Formula	Space group	System	Theory	Remark	Result	experimental value
Y2SiO5	Pnma	-	r²SCAN	-	atomic volume 15 Å^3/atom	Y2SiO5 (C2/c): volume 13.32 Å³/atom (diffraction)
CuGeSiP3	Cm	-2.25% biaxial strain in the (100) plane	HSE	-	computed energy band gap 0.0 eV	-
GaVO4	Cmcm	-0.75% uniaxial strain along [100]	PET-OMat-S+D3(BJ) (machine-learned potential)	-	atomic volume 12 Å^3/atom	-
Mg2BeCd3Te6	P3m1	-1% biaxial strain in the (0001) plane	PET-MAD-S 1.6 (machine-learned potential)	-	atomic volume 32 Å^3/atom	-
Co4P4Se3S	R3	-	HSE	-	calculated density 6.217 g cm⁻³; mean nearest-neighbour (NN) spacing 2.237 Å; lattice parameter a 7.792 Å; cell parameter along the c axis 9.579 Å; average distance from the Co site to its 6 nearest neighbors 2.302 Å	-
LaZn4	Cmcm	+3.6% shear strain between [001] and [100]	GGA-PBEsol	-	D(E) averaged from about 0.2 eV below to about 0.2 eV above EF 0.616 states/eV per atom; strain energy Es 3.895 meV per atom; shear stress 1.794 GPa	-
Hf3TiS2Se6	P3m1	-	MACE-MPA-0+D3(BJ) (machine-learned potential)	-	atomic volume 23 Å^3/atom	-
TiNi3	P6_3/mmc	-	MEAM (force field)	-	total energy with respect to the I4/mmm structure -30.78 meV per atom	-
MgCoC4N4Se4	I-4	-	r²SCAN	-	computed energy band gap 1.8 eV	-
C9H3Br2NO2S	C2/c	-	LDA	-	computed energy band gap 2.5 eV	-
Ta3Nb4Ir6	R-3m	-	r²SCAN	-	formation energy -0.6 eV atom⁻¹	-
BaTiRuO6	P-31c	-	r²SCAN	-	formation energy -2.3 eV atom⁻¹	-
Ag7Pb3	C2/m	at 2.5 GPa	r²SCAN	-	D(E) averaged from about 0.2 eV below to about 0.2 eV above EF 0.297 states/eV per atom	-
Ta5Nb3	Im-3m	-	r²SCAN	without LO-TO splitting	highest optical phonon frequency at Γ 196 cm-1	-
Au3Ga3Se4Te2	-	nanosheet	r²SCAN	-	D(E) averaged from about 0.2 eV below to about 0.2 eV above EF 0.230 states/eV per atom	-
Ti2Fe3Al	P4/mmm	+3% uniaxial strain along [001]	WC	-	D(E) averaged from about 0.2 eV below to about 0.2 eV above EF 0.955 states/eV per atom; strain energy Es 9.348 meV per atom; σ (uniaxial, tension positive) 8.313 GPa	-
Bi3S4	R-3m	-	LDA	-	atomic volume 25 Å^3/atom	-
Sr2AgO2I	R-3m	-	r²SCAN	-	VRH shear modulus G 18.85 GPa; Young's modulus E in the Hill approximation 50.19 GPa; C11 81.51 GPa; C12 38.84 GPa; C13 29.98 GPa	-
Mn3Cr5Fe3Si5	R3m	+1.5% biaxial strain in the (0001) plane	r²SCAN	doubtful	atomic volume 12 Å^3/atom	-
PdIn6	P4/mmm	-	WC	-	D(E) averaged from about 0.2 eV below to about 0.2 eV above EF 0.494 states/eV per atom	-
Na4WO5	I4	-	HSE	-	B0 44 GPa	-
LiNaSO4	I-4	-	GGA-PBEsol	-	VRH shear modulus G 13.47 GPa; Young's modulus E in the Hill approximation 36.21 GPa; C11 59.81 GPa; C12 27.72 GPa; C13 31.95 GPa	-
cubic perovskite KYbF3	Pm-3m	-	r2SCAN+rVV10	-	formation energy -4.0 eV atom⁻¹	-
AgAl5	P-3m1	-	PET-OMat-S (machine-learned potential)	-	C44 28.83 GPa; polycrystalline Poisson's ratio ν (Hill average) 0.346; longitudinal acoustic velocity (polycrystalline average) 5.247 km s⁻¹; polycrystalline transverse sound velocity 2.549 km s⁻¹; ΘD (elastic) 334.2 K	-